Nb3O6Ti (space group R-3, #148) | r²SCAN+U | volume: 13.1 Å³/atom
Ga4Si5O15 (space group C2), no spin | r2SCAN | volume: 13.2 Å³/atom
AlCuF7Sn (space group P1, #1) | r²SCAN+rVV10 | volume: 12.1 Å³/atom
B3Mn (space group C2/m, #12) | r2SCAN | volume: 7.4 Å³/atom
Bi2IrO5 (space group Immm, #71) | r²SCAN+rVV10 | volume: 13.5 Å³/atom
SrAcFeReO6 (space group P4/mmm) | r²SCAN+U | volume: 12.7 Å³/atom
BaAu2SiS4 (space group P422) | r2SCAN | volume: 24.4 Å³/atom
HfIn2O5 (space group P21/c, #14) | r2SCAN | volume: 12.9 Å³/atom
S12Sc7Zr3 (space group P-3, #147) | r²SCAN+rVV10 | volume: 19.3 Å³/atom
Mn3Te4 (space group Cmmm, #65) | r2SCAN | volume: 26.6 Å³/atom
GeOSn (space group Ama2, #40) | r²SCAN+rVV10 | volume: 18.9 Å³/atom
Mg2Fe2Se5 (space group C2/m) | r2SCAN | volume: 21.2 Å³/atom
ordered CuIn0.4Ga0.6S2 (space group I-4, #82) | r2SCAN | volume: 19.6 Å³/atom
BCo2Fe2 (space group Pmmn, #59) | r2SCAN | volume: 10.0 Å³/atom
Ba2Ni2O5Pd (space group I-4m2, #119) | r2SCAN | volume: 15.6 Å³/atom
CrWN2 (space group P-3m1) | r2SCAN | volume: 9.4 Å³/atom
Ni2FeRuO6 (space group R3) | r²SCAN+U | volume: 10.1 Å³/atom
TiTe (space group P4/nmm) | r2SCAN | volume: 23.5 Å³/atom; vs observed: TiTe (P63/mmc): volume = 20.34 Å³/atom (diffraction)
Al4Fe2NiPd (space group P4/mmm, #123) | r²SCAN+rVV10 | volume: 12.6 Å³/atom
Ca2FeO6Rh (space group P21/c, #14) | r²SCAN+U | volume: 11.2 Å³/atom
CrCs8FN9O5 (space group C2, #5) | r2SCAN | volume: 25.2 Å³/atom
Ca2O2PbSnSr4 (space group P4/mmm, #123) | r2SCAN | volume: 25.8 Å³/atom
Cs2NiO3 (space group Cmce, #64) | r2SCAN | volume: 21.7 Å³/atom
CoCuIn2Se5 (space group Pc, #7) | r²SCAN+rVV10 | volume: 24.1 Å³/atom